DFT results

At the PET-OMat-S (machine-learned potential) level, In3NP2 (P3m1) shows an atomic volume of 23 Å³ per atom. According to r²SCAN, tetragonal perovskite strontium zirconium oxide (uniaxially strained by -3% along [110]) has an atomic volume of 14 Å³ per atom. Measurements on unstrained SrZrO3 (Pnma) find a volume of 13.79 Å³/atom (diffraction). At the SevenNet-0 (machine-learned potential) level, Bi4AuGd2 (P-4m2, #115) shows an atomic volume of 29 Å³ per atom. At the CHGNet 0.3.0 (machine-learned potential) level, HfO2 (hafnium dioxide) (Pca2_1, #29) (under biaxial strain of +0.75% in the (001) plane) shows an atomic volume of 11 Å³ per atom. Experimentally, unstrained HfO2 (P21/c) has a volume of 11.53 Å³/atom (diffraction). At the MACE-MPA-0 (machine-learned potential) level, TaSi3C2Ge2 (P3m1, #156) (P = 4 GPa) shows an atomic volume of 14 Å³ per atom. According to MACE-MPA-0 (machine-learned potential), MgZn3Se4 (Pm) has an atomic volume of 25 Å³ per atom. According to DFT-LDA, MoWV2S8 (P-6m2, #187) (remark: doubtful) has an atomic volume of 16 Å³ per atom. At the DFT-LDA level, half-Heusler NiScSb shows an atomic volume of 18 Å³ per atom. At the r²SCAN level, Co3Pt2Pd2 (I4/mmm) shows an atomic volume of 13 Å³ per atom. At the DFT-LDA level, Ge3Bi2Te6 (R3m, #160) (under biaxial strain of +1% in the (0001) plane) shows an atomic volume of 29 Å³ per atom. When unstrained Ge3Bi2Te6 (R3m) is measured, the volume is 28.37 Å³/atom (diffraction). At the GGA-PBEsol level, ZnSn4O5 (R-3m, #166) shows an atomic volume of 14 Å³ per atom. According to optB88-vdW, Bi2S3 (bismuth trisulfide) (R-3m, #166) (under biaxial strain of -1.5% in the (0001) plane) has an atomic volume of 27 Å³ per atom. As measured, unstrained Bi2S3 (Pnma) has a volume of 25.35 Å³/atom (diffraction). According to SevenNet-0 (machine-learned potential), Cd2Cs2I3Br3 (R-3m, #166) has an atomic volume of 40 Å³ per atom. According to PET-OMat-S (machine-learned potential), cubic strontium cobaltate (under biaxial strain of -1.6% in the (001) plane) has an atomic volume of 11 Å³ per atom. Experiment gives unstrained SrCoO3 (Pm-3m) a volume of 11.23 Å³/atom (diffraction). According to EAM (force field), Al3Cu5 (P-6m2, #187) has an atomic volume of 15 Å³ per atom. According to r²SCAN, TaHf2C3 (C2/m, #12) (C2/m ordering, 44% unlike pairs) has an atomic volume of 12 Å³ per atom. According to GGA-PBEsol, SnCd2Se2Te (P3m1, #156) (P = 1.5 GPa) has an atomic volume of 25 Å³ per atom. According to PET-MAD-S 1.6 (machine-learned potential), GaTa2Sc2As (F222, #22) (under biaxial strain of -1.6% in the (010) plane) has an atomic volume of 18 Å³ per atom. According to rev-vdW-DF2, CaSiN2 (calcium silicon nitride) (P-6m2, #187) has an atomic volume of 19 Å³ per atom. Measurements on CaSiN2 (Pbca) find a volume of 12.11 Å³/atom (150 K, diffraction). At the PET-MAD-S 1.6 (machine-learned potential) level, WSe3 (tungsten triselenide) (Pm-3m, #221) shows an atomic volume of 29 Å³ per atom. At the DFT-LDA level, TaNb2CN2 (P-6m2) shows an atomic volume of 11 Å³ per atom. At the GGA-PBEsol level, AlSc5N6 (P-3m1, #164) shows an atomic volume of 11 Å³ per atom. According to CHGNet 0.3.0 (machine-learned potential), TaSiCSn (P3m1, #156) (P = 15 GPa) has an atomic volume of 16 Å³ per atom. At the GGA-PBEsol level, Ta2O5 (tantalum(V) oxide) (Cmmm, #65) (under biaxial strain of +2.4% in the (010) plane) shows an atomic volume of 14 Å³ per atom. As measured, unstrained Ta2O5 (Pmmm) has a volume of 12.73 Å³/atom (diffraction). According to SevenNet-l3i5 (machine-learned potential), Al2Co (Cmmm, #65) has an atomic volume of 13 Å³ per atom. According to GGA-PBEsol, Cu2La (P6/mmm, #191) has an atomic volume of 20 Å³ per atom. Experiment gives it a volume of 20.76 Å³/atom (diffraction). According to GGA-PBE, B2 ruthenium monosilicide (P = 6 GPa) has an atomic volume of 12 Å³ per atom. At the MACE-MPA-0 (machine-learned potential) level, VTiTa3C5 (I4mm, #107) (uniaxially strained by +1.5% along [001]) shows an atomic volume of 11 Å³ per atom. At the rVV10 level, Ge4SOSeTe (Pm) shows an atomic volume of 24 Å³ per atom. At the GGA-PBE level, ScRbF4 (P4/mbm, #127) shows an atomic volume of 18 Å³ per atom. According to GGA-PBE, Zr2LaKO6 (Imm2, #44) has an atomic volume of 14 Å³ per atom. At the GGA-PBEsol level, ordered Mg0.8Cd0.2O (Immm, #71) shows an atomic volume of 10 Å³ per atom.